Simulation summary

At the r2SCAN+rVV10 level, Y₂PdSn (Fm-3m, no. 225) shows a volume of 23.9 Å³ per atom. According to DFT (r2SCAN), SrCoRuO₅ (100) (C2/c, no. 15) has a surface energy of 0.84 J/m². According to DFT (r2SCAN), YFe₄B (P6/mmm, no. 191) has a largest atomic moment of 2.80 μB, a magnetisation of 1.24 T, a size of the spin polarisation at Fermi level of 6 % and a lead of parallel spins over the best other order of 24 meV per magnetic atom. At the PBEsol+DMFT at 600 K level, BiNb₂O₆ (C2/m, no. 12) shows a magnetic ions' share of the states at the poorer edge of the gap by DMFT, taken as 0 if there is no gap or a wide band sets it of 0.00 %. At the G0W0 with the Wannier-Mott model (from r2SCAN) level, CaBeAsF (P4/nmm, no. 129) (remark: with the binding by the Wannier-Mott model) shows a computed optical gap by G0W0 and the Bethe-Salpeter equation of 2.36 eV and an energy of the lowest direct exciton by G0W0 and the Bethe-Salpeter equation of 2.36 eV. According to DFT (r2SCAN), Pu₃Cu₂Si₃ (Cmcm, no. 63) has a density of 10.29 g/cm³, an energy above competing phases of 23 meV/atom, a cohesive energy of 4.46 eV/atom and a states at Fermi level of 0.76 per eV per atom. At the r2SCAN+rVV10 level, (CH₇N₄)(N₂SO₂F₅) (P-1, no. 2) shows a shear modulus of 8 GPa and a Young's modulus of 20 GPa. Experimentally, WO2 (P21/c) has a formation enthalpy of -589.5 kJ/mol, or -2.037 eV/atom (298.15 K). According to DFT (r2SCAN), rutile-type WO₂ has an energy of formation of -2.01 eV per atom. According to r2SCAN with spin-orbit coupling, self-consistent, rhombohedral FeF₃ has a self-consistent anisotropy constant K in r2SCAN of -0.03 MJ/m³ and a self-consistent anisotropy energy per magnetic atom in r2SCAN of -0.009 meV. At the diffusion Monte Carlo on cohesion (with LDA's fixed nodes, against r2SCAN) level, Te2O5 (P21) shows a correction by diffusion Monte Carlo to the cohesive energy of -0.27 eV per atom. At the DFT (r2SCAN) level, orthorhombic IrSi shows a net moment of 0.00 μB per atom. At the vdW-DF-cx level, SnSb2Te3 (P-3m1) shows a net moment of 0.00 μB per atom. According to DFT (r2SCAN), SrPd₅ (P6/mmm, no. 191) has a net moment of 0.00 μB per atom. At the r2SCAN+rVV10 level, La₄AsTe₇ (P-4m2, no. 115) shows a net moment of 0.00 μB per atom. According to r2SCAN+rVV10, Th₃Sn₂N₂ (111) (C2/m, no. 12) has a work function of 3.62 eV. According to DFT (r2SCAN), Ba₃PbF₈ (I4/mmm, no. 139) has a net moment of 0.00 μB per atom. At the DFT (r2SCAN) level, In₆WO₁₂ (R-3, no. 148) (no spin) shows an energy of formation of -1.94 eV per atom. In the lab, ZnP2O6 (phase not stated) shows a formation enthalpy of -497.9 kcal/mol (single crystal, 298.15 K). At the r2SCAN+rVV10 level, α-ZnP₂O₆ (C2/c, no. 15) shows an energy of formation of -2.26 eV per atom. According to DFT (r2SCAN), hexagonal Y2O2S (P-3m1) has an energy of formation of -3.52 eV per atom. According to r2SCAN+rVV10, CaThI6 (P-31c) has a density of 4.95 g/cm³, an energy above competing phases of 42 meV/atom and a cohesive energy of 3.66 eV/atom. As measured, CuAlO2 (P63/mmc) has a volume of 9.99 Å³/atom (diffraction). At the r2SCAN+U+rVV10 level, 2H-CuAlO2 (P63/mmc) shows a volume of 9.9 Å³ per atom. In experiments on SrTe (Fm-3m), the cohesive energy is 660 kJ/mol (heats of formation). At the diffusion Monte Carlo on cohesion (with LDA's fixed nodes) level, rock-salt SrTe (Fm-3m, no. 225) shows a cohesive energy by diffusion Monte Carlo of 4.10 eV per atom. According to DFT (r2SCAN), Al₅As₃S₃ (Pmm2, no. 25) has a net moment of 0.00 μB per atom. At the r2SCAN+U level, ScV2O4 (I41/amd) shows a net moment of 0.00 μB per atom.